First-principles data

crystal; space group; system; method; remark; result; experimental value
KCoZr2F11; C2/m; -; PBE+U; -; cell volume per atom 15.8 A^3/atom; -
1T-NbTe2; P-3m1; under biaxial strain of -3% in the (0001) plane; PBE+D3(BJ); -; "cell length a 3.525 angstrom; c 6.786 angstrom; calculated density 7.914 g cm⁻³; ⟨dNN⟩ 2.776 angstrom; shortest center-to-vertex distance in the Nb coordination polyhedron 2.776 angstrom; distance from Nb to its farthest first-shell neighbor 2.776 angstrom"; "NbTe2 (P-3m1): a = 3.66 Å (nanostructure); unstrained NbTe2 (monoclinic, distorted octahedral, C2/m): density 7.37 g/cm³"
ordered SnS0.5SeTe0.5; P3m1; -; LDA; -; DOS within ~0.2 eV of EF 0.238 states/eV per atom; -
NbCoAl2; I-4m2; -; GGA-PBEsol; -; E_f -0.23 eV/atom; -
GaAlO3; R3c; under biaxial strain of -1.6% in the (0001) plane; MACE-MPA-0 (machine-learned potential); -; cell volume per atom 9.1 A^3/atom; -
ordered AlAs0.875Sb0.125; Pm; +2.4% strain along [010], no Poisson relaxation; GGA-PBEsol; -; "mh* (harmonic average over directions) 0.278 m_0; strain energy per atom 5.006 meV per atom; uniaxial stress (tension positive) 2.809 GPa"; -
ordered Sr0.5Ca0.5HfO3; P4/mmm; -; LDA; -; computed band gap 3.55 eV; -
Cu3PSb; Pmm2; -; GGA-PBE; doubtful; DOS within ~0.2 eV of EF 0.368 states/eV per atom; -
ScBAs2; Cm; under biaxial strain of +3% in the (001) plane; r²SCAN; -; DOS within ~0.4 eV of EF 0.209 states/eV per atom; -
cubic ZrN; -; under biaxial strain of +4.5% in the (110) plane; r²SCAN; -; cell volume per atom 12.8 A^3/atom; unstrained ZrN (Fm-3m): volume 11.99 Å³/atom (diffraction)
Zn2HgSeTe2; P3m1; -; GGA-PBEsol; -; cell volume per atom 28.2 A^3/atom; -
BiScO3; P3m1; -; SevenNet-0 (machine-learned potential); -; lowest q = 0 optical phonon frequency ν_opt (minus sign if imaginary) 87.77 1/cm; -
hexagonal La2O3; P-3m1; +4.5% shear, axes [1-100] and [11-20]; GW (G0W0 from PBE); -; computed minimum direct band gap 5.514 eV; La2O3 (C-form, Ia-3): optical gap 5.6 eV (film, onset of strong absorption, UV absorption edge)
PtMoSe4; P-3m1; -; GGA-PBEsol; -; computed band gap 0.00 eV; -
ZrSi7C8; P3m1; -; GFN1-xTB (tight binding); -; C44 -155.1 GPa; -
ordered PtNiGe0.5Si1.5; Pm; under biaxial strain of -1.6% in the (001) plane; revPBE; -; computed band gap 0.00 eV; -
ordered LiTa0.5Nb0.5O3; R3; +2% uniaxial strain parallel to [0001]; GGA-PBE; -; computed band gap 3.50 eV; -
MgTe2; P6_3/mmc; -; PET-OMAD-S (machine-learned potential); -; cell volume per atom 32.1 A^3/atom; MgTe2 (Pa-3): volume 28.89 Å³/atom (diffraction)
Sb2S3; -; sheet, +0.75% biaxial strain in its plane; GGA-PBEsol; -; "⟨dNN⟩ 2.503 angstrom; distance between the outermost atomic planes 4.899 angstrom; shortest center-to-vertex distance in the Sb coordination polyhedron 2.427 angstrom; distance from Sb to its farthest first-shell neighbor 2.895 angstrom"; -
ordered SrZr0.5Ti0.5O3; Amm2; input structure: Amm2 (No. 38); rigid-ion Morse (force field); "doubtful; without LO-TO splitting"; highest phonon wavenumber at q = 0 (without LO–TO splitting) 963 1/cm; -
LiPbAlBi2; Pmmm; under biaxial strain of +2.4% in the (001) plane; LDA; -; "cell length a 3.515 angstrom; lattice constant b 4.786 angstrom; c 9.079 angstrom; calculated density 7.166 g cm⁻³; ⟨dNN⟩ 2.880 angstrom; shortest center-to-vertex distance in the Pb coordination polyhedron 2.969 angstrom"; -
HfMo2N3; Cm; -; PET-MAD-S 1.6 (machine-learned potential); -; E_f -0.90 eV/atom; -
cubic BaZrO3; -; -; GW (G0W0 from PBE); -; computed band gap 4.67 eV; band gap 5.3 eV (cubic perovskite)
LiScSTe; Pmm2; -; GGA-PBE; -; cell volume per atom 22.7 A^3/atom; -